Calculated properties

We ran DFT-LDA on tetragonal BaSrPF (P4/nmm, No. 129) and found that its mean electronic relative permittivity is 6.328 and its long-wavelength refractive index (mean over directions) is 2.516.
We ran DFT (PBEsol) on BaAlGaB2O7 (R3) (+1.2% uniaxial strain along [11-20]) and found that its mean electronic relative permittivity is 2.630 and its long-wavelength refractive index (mean over directions) is 1.622.
When Li2SOH2 (Pmn21) is calculated with DFT (PBEsol), the mean electronic relative permittivity is 3.201 and the long-wavelength refractive index (mean over directions) is 1.789.
When tetragonal MgBeHg₂Te₄ (I4̄2m, No. 121) is calculated with DFT (PBEsol) (remark: doubtful), the mean electronic relative permittivity is 10.40 and the long-wavelength refractive index (mean over directions) is 3.225.
We ran DFT (PBEsol) on Y4SeS5 (P-1) and found that its mean electronic relative permittivity is 6.704 and its long-wavelength refractive index (mean over directions) is 2.589.
We ran DFT (PBEsol) on ZnHgO2 (C2/c) (remark: doubtful) and found that its mean electronic relative permittivity is 7.090 and its long-wavelength refractive index (mean over directions) is 2.663.
We ran DFT (PBEsol) on cubic Be₄SO₃ (P4̄3m, No. 215) and found that its mean electronic relative permittivity is 3.936, its long-wavelength refractive index (mean over directions) is 1.984 and its birefringence (extraordinary less ordinary index) is 0.000.
We ran DFT (PBEsol) on rhombohedral Cd₄MgS₄Se (R3m, No. 160) (+2.4% biaxial strain in the (11-20) plane, other dimensions held) (remark: doubtful) and found that its mean electronic relative permittivity is 6.257 and its long-wavelength refractive index (mean over directions) is 2.502.
We ran r2SCAN meta-GGA on monoclinic Ca₄Si₂Se₇S (Pm, No. 6) (+1.6% biaxial strain in the (100) plane) and found that its mean electronic relative permittivity is 5.276 and its long-wavelength refractive index (mean over directions) is 2.297.
When tetragonal Na₄Be₄AsP₃ (I4mm, No. 107) is calculated with DFT (PBEsol), the mean electronic relative permittivity is 7.750 and the long-wavelength refractive index (mean over directions) is 2.784.
We ran AM05 on tetragonal beryllium telluride (P4₂/mnm, No. 136) (+2% uniaxial strain along [110]) and found that its mean electronic relative permittivity is 7.028 and its long-wavelength refractive index (mean over directions) is 2.651. Experiment gives unstrained BeTe (F-43m) an electronic permittivity of 6.9 and a refractive index of 2.65 (at 589 nm).
When ScAl4P5 (I-4) is calculated with r2SCAN meta-GGA, the mean electronic relative permittivity is 7.738 and the long-wavelength refractive index (mean over directions) is 2.782.
When tetragonal MgAg₂HfTe₄ (I4̄2m, No. 121) is calculated with DFT (PBEsol), the mean electronic relative permittivity is 8.515 and the long-wavelength refractive index (mean over directions) is 2.918.
We ran DFT (PBEsol) on InAlSe3 (Cc) (remark: doubtful) and found that its mean electronic relative permittivity is 7.417 and its long-wavelength refractive index (mean over directions) is 2.724.
We ran r2SCAN meta-GGA on tetragonal Ba₂AgCuTe₂F₂ (P4̄m2, No. 115) and found that its mean electronic relative permittivity is 5.885 and its long-wavelength refractive index (mean over directions) is 2.426.
When Ba2TiOS3 (Immm) is calculated with PBEsol+U (remark: doubtful), the mean electronic relative permittivity is 7.518 and the long-wavelength refractive index (mean over directions) is 2.742.
We ran DFT (PBEsol) on LaGeNO2 (Imma) (remark: doubtful) and found that its mean electronic relative permittivity is 7.117 and its long-wavelength refractive index (mean over directions) is 2.668.
We ran r2SCAN meta-GGA on tetragonal LiSr₂AgO₄ (P4/mmm, No. 123) (remark: doubtful) and found that its mean electronic relative permittivity is 4.387 and its long-wavelength refractive index (mean over directions) is 2.095.
When cubic VCoSi (F4̄3m, No. 216) is calculated with DFT (PBEsol) (remark: doubtful), the mean electronic relative permittivity is 27.98, the mean lattice thermal conductivity at 300 K is 58.62 W/(m K), the mean lattice thermal conductivity at 300 K with a single isotope of each element is 59.39 W/(m K) and the long-wavelength refractive index (mean over directions) is 5.289.
We ran DFT (PBEsol) on orthorhombic BaCa₃S₄ (Cmmm, No. 65) and found that its mean electronic relative permittivity is 5.225 and its long-wavelength refractive index (mean over directions) is 2.286.
We ran DFT (PBEsol) on tetragonal NbVO₅ (P4/nmm, No. 129) and found that its mean electronic relative permittivity is 5.551 and its long-wavelength refractive index (mean over directions) is 2.356.
When tetragonal BeZn₃Te₄ (P4̄m2, No. 115) (-1.2% biaxial strain in the (100) plane) is calculated with r2SCAN+D3(BJ)-ATM, the mean electronic relative permittivity is 7.589 and the long-wavelength refractive index (mean over directions) is 2.755.
When cubic BaSrAuSb (F4̄3m, No. 216) is calculated with DFT (PBEsol) (remark: doubtful), the mean electronic relative permittivity is 23.33 and the long-wavelength refractive index (mean over directions) is 4.830.
When tetragonal In₄GaP₅ (I4̄, No. 82) is calculated with DFT (PBEsol) (remark: doubtful), the mean electronic relative permittivity is 11.35 and the long-wavelength refractive index (mean over directions) is 3.369.
When BaSr2CaO4 (P4/mmm) is calculated with r2SCAN+D3(BJ)-ATM, the mean electronic relative permittivity is 3.643, the long-wavelength refractive index (mean over directions) is 1.909 and the birefringence (extraordinary less ordinary index) is 0.001.
When rhombohedral Sr₃La₄O₉ (R32, No. 155) is calculated with r2SCAN+D4, the mean electronic relative permittivity is 3.803, the long-wavelength refractive index (mean over directions) is 1.950 and the birefringence (extraordinary less ordinary index) is -0.004.
We ran DFT (PBEsol) on orthorhombic Zn₃Se₂Te (Imm2, No. 44) (remark: doubtful) and found that its mean electronic relative permittivity is 8.089, its mean lattice thermal conductivity at 300 K is 11.62 W/(m K), its mean lattice thermal conductivity at 300 K with a single isotope of each element is 12.10 W/(m K) and its long-wavelength refractive index (mean over directions) is 2.844.
When lime (calcium oxide) (+1.6% biaxial strain in the (111) plane, other dimensions held) is calculated with N12, the mean electronic relative permittivity is 3.680, the long-wavelength refractive index (mean over directions) is 1.918 and the birefringence (extraordinary less ordinary index) is -0.008. Experiment gives unstrained CaO (Fm-3m) an electronic permittivity of 3.27. Experiment gives unstrained CaO (lime, cubic, Fm-3m) a refractive index of 1.84 (at 589 nm).
We ran r2SCAN+D3(BJ) on trigonal lithium hexafluorozirconate and found that its mean electronic relative permittivity is 2.279, its long-wavelength refractive index (mean over directions) is 1.510 and its birefringence (extraordinary less ordinary index) is 0.008.
We ran DFT (PBEsol) on LiNbO3-type zinc metastannate (+1.5% uniaxial strain along [1-100]) (remark: doubtful) and found that its mean electronic relative permittivity is 4.999 and its long-wavelength refractive index (mean over directions) is 2.236.
We ran DFT (PBEsol) on Fr2CsScF6 (I4/m) and found that its mean electronic relative permittivity is 2.480, its long-wavelength refractive index (mean over directions) is 1.575 and its birefringence (extraordinary less ordinary index) is 0.009.
We ran r2SCAN meta-GGA on monoclinic SrLaYF₈ (C2, No. 5) and found that its mean electronic relative permittivity is 2.450 and its long-wavelength refractive index (mean over directions) is 1.565.